DFT results

When ordered W<sub>0.5</sub>Mo<sub>0.5</sub>O<sub>3</sub> [Pmma, orthorhombic] (+1% biaxial strain in the (100) plane) is calculated with PBE, the calculated electronic band gap is 0.18 eV. We ran PBEsol on CuPt-ordered InGaAs2 [R3m] (-1% biaxial strain in the (0001) plane) and found that its perpendicular strain ε<sub>⊥</sub> along the (0001) normal is 0.579 %. We ran HSE06@PBE on a 2D sheet of GeSb<sub>2</sub>SeTe<sub>3</sub> (+2% biaxial strain in its plane) and found that its calculated minimum direct energy gap is 1.161 eV. We ran MACE-MPA-0 (machine-learned potential) on Mo2WHfN4 [P3m1] and found that its lowest zone-center optical phonon frequency (negative if imaginary) is 80.25 cm-1. When ordered Sc<sub>0.75</sub>Al<sub>0.25</sub>N [P4/mmm, tetragonal] is calculated with PBEsol, the lattice parameter a is 3.111 Å, the lattice parameter c is 8.718 Å, the crystal density is 4.287 g/cm³, the mean nearest-neighbour (NN) spacing is 2.119 Å, the minimum first-shell distance around Sc is 2.108 Å and the d<sub>max</sub> from Sc to its first coordination shell is 2.283 Å. Experiment gives Ga2AlN3 (alloy, P63mc) a band gap of 4.09 eV (film, photoluminescence peak). We ran PBE on Ga2AlN3 [P3m1] (+4.5% biaxial strain in the (0001) plane) and found that its calculated electronic band gap is 1.67 eV. We ran MEAM (force field) on MnFe<sub>2</sub>Ni<sub>3</sub> [P4/mmm, tetragonal] (+1% biaxial strain in the (001) plane, other dimensions held) and found that its elastic strain energy is 2.783 meV atom⁻¹ and its average in-plane stress (tensile positive) is 3.755 GPa. When GeSi<sub>2</sub>N<sub>4</sub> [R3m, rhombohedral] (-1.2% uniaxial strain along [1-100]) is calculated with PBE, the lattice parameter a is 5.588 Å, the lattice parameter c is 13.89 Å, the crystal density is 4.867 g/cm³, the mean nearest-neighbour (NN) spacing is 1.857 Å, the minimum first-shell distance around N is 1.797 Å and the d<sub>max</sub> from N to its first coordination shell is 1.989 Å. We ran PBEsol on hexagonal WSi<sub>2</sub> (remark: doubtful: the gap is so narrow that the bands may be crossed or inverted) and found that its calculated minimum direct energy gap is 0.674 eV. We ran LDA on ordered GeS<sub>0.5</sub>Se<sub>1.5</sub> [P3m1, trigonal] and found that its lowest zone-center optical phonon frequency (negative if imaginary) is 26.49 cm-1. When Ag<sub>2</sub>BiPO<sub>6</sub> [R3, rhombohedral] (-1.2% uniaxial strain along [0001]) is calculated with PW91 (remark: doubtful), the N(E) within ~0.2 eV of E<sub>F</sub> is 0.196 states/eV per atom. We ran GFN1-xTB (tight binding) on ordered In<sub>0.5</sub>Ga<sub>0.5</sub>P [P3m1, trigonal] (-1.6% biaxial strain in the (0001) plane) and found that its lowest zone-center optical phonon frequency (negative if imaginary) is 52.06 cm-1. When WSe<sub>3</sub> [P2<sub>1</sub>/c, monoclinic] is calculated with WC, the N(E) within ~0.4 eV of E<sub>F</sub> is 0.443 states/eV per atom. In the lab, Si0.5Ge0.5 (diamond-type random alloy, Fd-3m) shows a highest zone-centre phonon of 490 cm⁻¹ (film, 300 K, Raman scattering). We ran Tersoff (force field) on SiGe [Ama2] (+1.6% uniaxial strain along [100], other dimensions held) (remark: without LO-TO splitting) and found that its top zone-centre optical mode is 487 cm-1. When Hf0.5Ti0.5O2 (orthorhombic, Pbcn) is measured, the optical gap is 3.42 eV (film, as deposited, indirect allowed transition, XPS Hf:Ti 0.48:0.52, optical absorption). When ordered Hf<sub>0.5</sub>Ti<sub>0.5</sub>O<sub>2</sub> [I4<sub>1</sub>/amd, tetragonal] is calculated with HSE03, the calculated electronic band gap is 5.01 eV. When SiO2 (P3221) is measured, the volume is 12.55 Å³/atom (diffraction). We ran non-SCC DFTB (tight binding) on SiO2 [Ima2] and found that its cell volume per atom is 16.8 Å³/atom. We ran PBEsol on CaIn2Si2 [P4mm] (+0.5% uniaxial strain along [001]) and found that its mean lateral strain ε<sub>lat</sub> is -0.096 %. We ran SevenNet-l3i5 (machine-learned potential) on ordered Ta<sub>0.5</sub>Nb<sub>0.5</sub>O<sub>2</sub> [P2<sub>1</sub>/c, monoclinic] and found that its compression modulus is 230 GPa. We ran r2SCAN on a 2D sheet of Sn<sub>2</sub>CO<sub>2</sub> (+1.5% biaxial strain in its plane) and found that its E<sub>vac</sub> − E<sub>VBM</sub> is 7.27 eV. As measured, unstrained ZrN (cubic rocksalt, Fm-3m) has a bulk modulus of 249 GPa. When ZrN [Fm-3m] (on the lattice of NbN) is calculated with PET-OMat-S (machine-learned potential), the compression modulus is 369 GPa. We ran PBEsol on CsNaO<sub>8</sub>I<sub>2</sub> [R-3m, rhombohedral] and found that its stiffness matrix element C33 is 33.31 GPa, its stiffness matrix element C44 is 4.38 GPa, its ν<sub>VRH</sub> is 0.311, its polycrystalline longitudinal elastic wave velocity v<sub>l</sub> is 2.365 km/s, its transverse sound velocity v<sub>t</sub> of the polycrystalline aggregate is 1.239 km/s and its θ<sub>D</sub> from elastic constants is 156.4 K. We ran WC on CoRu [P4/nmm, tetragonal] and found that its N(E) within ~0.2 eV of E<sub>F</sub> is 1.317 states/eV per atom, its mean magnitude of the group velocity on the Fermi surface is 3.756 10⁵ m/s, its spin polarization near E<sub>F</sub> is -12.00 % and its maximum atom-resolved spin moment is 1.235 μ_B. We ran r2SCAN on CoHfF<sub>6</sub> [Fm-3m, cubic] and found that its spin polarization near E<sub>F</sub> is -100 % and its maximum atom-resolved spin moment is 2.635 μ_B. We ran GFN1-xTB (tight binding) on NbS<sub>2</sub> [P-3m1, trigonal] and found that its lowest zone-center optical phonon frequency (negative if imaginary) is 137.2 cm-1. We ran PBE+D3(BJ) on ordered MoS<sub>0.5</sub>Se<sub>1.5</sub> [P-6m2, hexagonal] (-1.5% biaxial strain in the (0001) plane) and found that its cell volume per atom is 18.6 Å³/atom. When BaPbHfZrO<sub>6</sub> [Pmmm, orthorhombic] is calculated with PBE (remark: doubtful), the average electron effective mass is 0.66 m_e. Measurements on unstrained CaF2 (Fm-3m) find a band gap of 12.0 eV (298 K). We ran GW (G0W0@PBE) on fluorite CaF<sub>2</sub> (+2.4% biaxial strain in the (001) plane) and found that its calculated electronic band gap is 10.24 eV. We ran LDA on MoF [Fm-3m, cubic] (at 10 GPa) and found that its lattice parameter a is 4.509 Å, its crystal density is 8.329 g/cm³, its mean nearest-neighbour (NN) spacing is 2.254 Å and its ⟨d⟩ from the Mo site to its 6 NNs is 2.254 Å. We ran PET-OMat-S (machine-learned potential) on MAB phase Mo<sub>2</sub>AlB<sub>2</sub> and found that its G<sub>Hill</sub> is 149.4 GPa, its Young's modulus E in the Hill approximation is 373.5 GPa, its ν<sub>VRH</sub> is 0.250, its polycrystalline longitudinal elastic wave velocity v<sub>l</sub> is 7.892 km/s, its transverse sound velocity v<sub>t</sub> of the polycrystalline aggregate is 4.555 km/s and its θ<sub>D</sub> from elastic constants is 675.0 K. We ran LAK on a sheet of BSb and found that its electron affinity χ is 4.11 eV. We ran r2SCAN on LaPrCl<sub>6</sub> [P-6, hexagonal] and found that its magnetization M is 0.25 μB per atom. When ZnSnN<sub>2</sub> [R3m, rhombohedral] is calculated with r2SCAN, the lowest zone-center optical phonon frequency (negative if imaginary) is 95.27 cm-1.